Calculated properties

ordered In₀.₅Ga₀.₅N (No. 166) | SevenNet-0 (machine-learned potential) (remark: without LO-TO splitting) | highest phonon wavenumber at q = 0 (without LO–TO splitting): 531 cm-1
Sn₂S (No. 194) | PET-MAD-S 1.6 (machine-learned potential) | formation energy: -0.02 eV/atom
chalcopyrite-type zinc silicon phosphide | HSE06 | calculated minimum direct energy gap: 2.003 eV | hole effective mass (harmonic mean over directions): 0.303 m_0 [experiment: smallest direct gap 2.96 eV (300 K, electroreflectance), hole mass 0.4 m_e]
PtTi (No. 62) | HSE06 (remark: doubtful: it includes the strain energy of another functional's geometry) | formation energy: -1.05 eV/atom
Ti₇W₆O₃₀ (No. 143) | LDA | density of states N(E) averaged over approximately E_F ± 0.4 eV: 0.283 states/eV per atom
ilmenite CdSnO3 (R-3) | B1WC | calculated minimum direct energy gap: 2.628 eV [experiment: band gap 3.07 eV (ilmenite)]
W₃NbSe₈ (No. 187) | PET-OMat-S (machine-learned potential) (remark: doubtful: it includes the strain energy of another functional's geometry) | formation energy: -0.60 eV/atom
MnNiF₆ (No. 148) | r²SCAN | elastic constant C44: 62.19 GPa | largest on-site spin moment: 2.651 Bohr magnetons | ν_VRH: 0.121 | isotropic aggregate V_P: 4.779 km/s | isotropic aggregate V_S: 3.137 km/s | Debye temperature from elastic constants: 454.3 K
Pb₅SO₈ (No. 14) | GGA-PBEsol | cell parameter a: 7.344 angstrom | unit-cell parameter b: 11.67 angstrom | lattice parameter c: 11.56 angstrom | theoretical density: 8.018 g/cc | average nearest-neighbor distance: 1.981 angstrom | β (conventional cell): 90.37 deg [experiment: a = 7.297, b = 11.698, c = 11.498 Å (diffraction, on the paper's own axes), density 8.1047 g/cm³ (monoclinic, single crystal)]
In₃IrO₆ (No. 148) | GW (G0W0@r²SCAN) | calculated electronic band gap: 0.92 eV
BaHfSb2O8 (C2/m), -0.75% biaxial strain in the (001) plane | HSE06 | calculated electronic band gap: 4.38 eV
BeCd3Te4 (I-42m) | LC-ωPBE | calculated electronic band gap: 6.37 eV
Sn₂GeZnO₄ (No. 6) | r²SCAN+rVV10 | formation energy: -1.29 eV/atom
Pb₅GeO₈ (No. 2), -1% (001) biaxial strain | r²SCAN+rVV10 | calculated electronic band gap: 2.68 eV
ordered Cd₀.₂₅Zn₀.₇₅Te (No. 121) | PET-OMat-S (machine-learned potential) | elastic constant C44: 25.53 GPa | ν_VRH: 0.300 | isotropic aggregate V_P: 3.467 km/s | isotropic aggregate V_S: 1.852 km/s | Debye temperature from elastic constants: 195.8 K
NaCuS (No. 194) | TASK | calculated minimum direct energy gap: 1.747 eV
WAs (No. 109), fixed WP cell | r²SCAN+SOC | density of states N(E) averaged over approximately E_F ± 0.2 eV: 0.513 states/eV per atom | mean carrier speed at the Fermi energy: 4.725 10⁵ m/s
Hf2TiSiO8 (P2/m), at 3 GPa | GGA-PBEsol | volume: 10.7 Å³ per atom
CB₄Cl₆O (No. 160) | PBEsol+D3(BJ) (remark: doubtful: the result may have an error that comes from the set-up or the analysis) | effective mass of electrons: 2.83 m_0
RbPbBi (No. 186) | GGA-PBEsol | lowest zone-centre optic mode frequency (negative when imaginary): 23.00 cm-1
CePt₂Al₂ (No. 129) | GGA-PBEsol | volume: 18.3 Å³ per atom
SrAu₂Al₂ (No. 129) | HSE06 | density of states N(E) averaged over approximately E_F ± 0.2 eV: 0.367 states/eV per atom
Ag₂FeCuP₂O₈ (No. 81), ε = +3% along [001], all other strain components zero | PBEsol+DMFT | largest long-lived d-shell local moment in the paramagnetic state: 3.829 Bohr magnetons | maximum instantaneous local moment of a d shell: 3.852 Bohr magnetons
Sr₂InBi₅ (No. 65), +4.5% [100]/[010] shear strain | GGA-PBEsol (remark: doubtful) | total energy per atom referenced to zero strain: 5.368 meV per atom
LaCuOSe (P4/nmm) | rev-vdW-DF2 | volume: 18.3 Å³ per atom [experiment: volume 18.19 Å³/atom (diffraction)]
Hf₄Ni₄TlInSb₂ (No. 82) | PET-OMat-S+D3(BJ) (machine-learned potential) | volume: 18.5 Å³ per atom
TiMoN₂ (No. 123) | LDA+SOC | density of states N(E) averaged over approximately E_F ± 0.2 eV: 0.570 states/eV per atom
Sn₃Te₄ (No. 166) | rVV10 | volume: 34.1 Å³ per atom
Cs₂PdH₆ (No. 225) | LDA | volume: 18.2 Å³ per atom
MnFe₈Pt₂Pd (No. 38), +2.25% [001]/[010] shear strain | HSE06 (remark: not the ground state) | calculated electronic band gap: 0.00 eV
PtCuGaAl (No. 216) | rSCAN | density of states N(E) averaged over approximately E_F ± 0.2 eV: 0.210 states/eV per atom | mean carrier speed at the Fermi energy: 11.97 10⁵ m/s
Kr (krypton) (No. 225), at 6 GPa | LDA | calculated electronic band gap: 7.35 eV [experiment: Kr (solid, Fm-3m) at ambient pressure: band gap 11.7 eV (from Wannier series limit, n=2 and 3 lines, optical exciton series)]